When orthorhombic PtK2As2 in Cmcm is calculated with r2SCANh, the ΔH_f is -0.65 eV per atom.

We ran r²SCAN on rhombohedral Sr2OCN2 in R-3m and found that its ΔH_f is -1.62 eV per atom.

When RbMg4Sn3 in P4/mmm is calculated with r²SCAN, the ΔH_f is -0.27 eV per atom.

We ran r2SCANh on brownmillerite In2Sr2O5 in Ima2 and found that its ΔH_f is -2.36 eV per atom.

We ran r2SCAN+rVV10 on tetragonal ordered Cd0.75Zn0.25Te in I-42m and found that its ΔH_f is -0.52 eV per atom.

We ran r²SCAN on orthorhombic InAsO3 in Pnma and found that its ΔH_f is -1.51 eV per atom.

When LiScSb in P4/nmm is calculated with r²SCAN, the ΔH_f is -0.86 eV per atom.

We ran r2SCAN+rVV10 on triclinic CsS3Br2 in P-1 and found that its ΔH_f is -0.65 eV per atom.

When orthorhombic Co4Nb3B7 in Cmcm is calculated with r²SCAN, the ΔH_f is -0.57 eV per atom.

When orthorhombic AlSiCN in Pca2_1 is calculated with r²SCAN, the ΔH_f is -0.91 eV per atom.

We ran r²SCAN on Cu5S4 in I-42m and found that its ΔH_f is -0.27 eV per atom.

When La4Ni3Ge in Pmm2 is calculated with r²SCAN, the ΔH_f is -0.43 eV per atom.

We ran GGA-PBEsol on cubic TiC and found that its ΔH_f is -0.91 eV per atom. Measurements on it find a formation enthalpy of -184.1 kJ/mol, or -0.954 eV/atom (298.15 K, oxygen bomb calorimetry).

We ran r²SCAN on ω-WB2 and found that its ΔH_f is -0.33 eV per atom.

When scheelite-type HfGeO4 is calculated with r2SCANh, the ΔH_f is -2.85 eV per atom.

We ran rev-vdW-DF2 on hexagonal PF5 in P6_3/mmc and found that its ΔH_f is -2.62 eV per atom.

When AgCuHgSnS4 in I-4 is calculated with r2SCAN+rVV10, the ΔH_f is -0.35 eV per atom.

When trirutile-type MoLi2F6 is calculated with r2SCAN+U, the ΔH_f is -2.98 eV per atom.

When B2 IrSc in Pm-3m is calculated with r²SCAN, the ΔH_f is -1.12 eV per atom. As measured, it has a formation enthalpy of -179.4 kJ/mol, or -0.9297 eV/atom (powder, direct synthesis calorimetry).

We ran r²SCAN on tetragonal TaSiAs in P4/nmm and found that its ΔH_f is -0.55 eV per atom.

We ran r²SCAN on hexagonal Ba3SbBO3 in P6_3/mmc and found that its ΔH_f is -2.54 eV per atom.

When monoclinic Co4SrO8 in C2/m is calculated with r2SCAN+U, the ΔH_f is -1.45 eV per atom.

When tetragonal TaZrSb in I4/mmm is calculated with r²SCAN, the ΔH_f is -0.54 eV per atom.

When rock-salt ScSb in Fm-3m is calculated with rev-vdW-DF2, the ΔH_f is -0.99 eV per atom. When ScSb (Fm-3m) is measured, the formation enthalpy is -224 kJ/mol, or -1.161 eV/atom (298 K, direct synthesis calorimetry).

We ran r2SCAN+rVV10 on tetragonal Bi5PbLa8 in I-4 and found that its ΔH_f is -1.08 eV per atom.

We ran r²SCAN on monoclinic Na2H5B in Cm and found that its ΔH_f is -0.32 eV per atom.

We ran r²SCAN on tetragonal Rh2Ti2La in I4/mmm and found that its ΔH_f is -0.69 eV per atom.

We ran r²SCAN on tetragonal Pt4Fe5 in I4/mmm and found that its ΔH_f is -0.25 eV per atom.

We ran GGA-PBEsol on orthorhombic Os2Nd2Ce in Immm and found that its ΔH_f is -0.10 eV per atom.

We ran HSE on Ca2RuIrO6 in P21/c and found that its ΔH_f is -1.80 eV per atom.

When orthorhombic Mn2CuO6 in Pnnm is calculated with r2SCAN+U, the ΔH_f is -1.25 eV per atom.

We ran r²SCAN on Fe7Ge in R-3m and found that its ΔH_f is -0.05 eV per atom.